Simulation summary

PBEsol on HSE06 bands + spin-orbit coupling predicts that c-boron nitride has an electron mobility (directional average, 300 K) of 1146 cm²/Vs, a μe along the stress axis at 300 K of 1146 cm²/Vs, an average electron mobility perpendicular to the stress at 300 K of 1146 cm²/Vs, an isotropically averaged hole mobility (T = 300 K) of 345.6 cm²/Vs, a μh along the stress axis at 300 K of 345.6 cm²/Vs and an average μh normal to the stress axis at 300 K of 345.6 cm²/Vs. Experiment gives it an electron mobility of 200 cm²/(V s) (zincblende, n-type, highest achieved, donor density 6e16 cm-3) and a hole mobility of 500 cm²/(V s) (cubic, 300 K).
r2SCAN predicts that TiWN (P4/nmm) has a V/N of 12.0 Å³/atom.
PET-OMat-S (machine-learned potential) predicts that CMoW (I4₁md) has a stiffness matrix element C44 of 146.3 GPa, a Poisson's ratio (Voigt–Reuss–Hill average) of 0.253, a longitudinal wave velocity of the polycrystalline aggregate of 6.117 km/s, an aggregate shear-wave velocity VS of 3.518 km/s and a θD from the mean sound velocity of 499.3 K.
PET-OMat-S (machine-learned potential) predicts that AgCuI2 (I4/mcm) has a V/N of 27.3 Å³/atom.
PBEsol predicts that zinc-blende GeSi has an electron effective mass of 0.27 m_e.
optB88-vdW predicts that osmium diselenide (P4₂/mnm) has a N(E) within ~0.2 eV of EF of 0.380 states/eV per atom.
PET-OMAD-S (machine-learned potential) gives KLaTe2 (R-3m) a modulus of rigidity (Hill average) of 10.70 GPa, a polycrystalline Young's modulus (Hill) of 28.10 GPa, a stiffness matrix element C11 of 40.44 GPa, a stiffness matrix element C12 of 18.46 GPa, a stiffness matrix element C13 of 18.05 GPa and a stiffness matrix element C33 of 36.32 GPa.
PBEsol gives O3-NaScO2 (R-3m) (+2% biaxial strain in the (0001) plane, other dimensions held) an electron effective mass of 1.22 m_e.
r2SCAN predicts that N₄NbTa₂Ti (I4̄m2) has a ΔEf of -1.27 eV per atom.
PBEsol gives Al₂AsSb (P4̄m2) (+1.5% equibiaxial strain in (001)) a unit-cell edge length a of 4.247 angstrom, a lattice constant c of 5.827 angstrom, a crystallographic density Dx of 3.960 g/cm^3, a mean nearest-neighbour distance of 2.546 angstrom, a d_min(As–first shell) of 2.514 angstrom and a distance from arsenic to the furthest atom in its first coordination sphere of 2.514 angstrom.
EDIP (force field) predicts that β-carborundum (+3% equibiaxial strain in (110)) has a V/N of 10.8 Å³/atom. As measured, unstrained SiC (F-43m) has a volume of 10.35 Å³/atom (diffraction).
PBEsol predicts that A15 Nb₃Rh has an EPC constant λ of 0.758 and an electron MFP at 300 K of 3.732 nm.
PBEsol gives zinc-blende cadmium monosulfide ((111) plane strained biaxially by -2.25%, remaining dimensions unchanged) a mean nearest-neighbour distance of 2.489 angstrom, a d_min(Cd–first shell) of 2.489 angstrom and a distance from cadmium to the furthest atom in its first coordination sphere of 2.489 angstrom.
PBEsol gives cubic plumbous fluoride (P = 20 GPa) a modulus of rigidity (Hill average) of 16.99 GPa, a polycrystalline Young's modulus (Hill) of 49.26 GPa, a stiffness matrix element C11 of 188.9 GPa, a stiffness matrix element C12 of 150.8 GPa and a stiffness matrix element C44 of 15.71 GPa. In the lab, PbF2 (Fm-3m) at ambient pressure shows a C44 of 20.84 GPa (single crystal, single-crystal elastic measurement). In the lab, PbF2 (cubic, Fm-3m) at ambient pressure shows a C12 of 47.2 GPa (single crystal, 300 K). In the lab, PbF2 (fluorite, Fm-3m) at ambient pressure shows a C11 of 88.8 GPa (single crystal). In the lab, PbF2 (β, Fm-3m) at ambient pressure shows a shear modulus of 22.7 GPa and a Young's modulus of 60.6 GPa.
PBEsol on HSE06 bands + spin-orbit coupling gives O3-NaO₂Rh (R3̄m) an electron mobility (directional average, 300 K) of 46.45 cm²/Vs, an electron mobility perpendicular to the c axis at 300 K of 52.58 cm²/Vs and an electron mobility parallel to c at 300 K of 34.19 cm²/Vs.
r2SCAN predicts that WCSi (I4mm) has a N(E) within ~0.2 eV of EF of 0.583 states/eV per atom, a mean carrier speed at the Fermi energy of 5.019 10⁵ m/s, a direction-averaged Drude plasma frequency of 6.150 eV, an in-plane Drude plasma frequency of 6.669 eV, a free-carrier plasma energy in the c direction of 4.951 eV and a mean ρ0 × λ over crystal directions of 7.509 10⁻¹⁶ Ω m².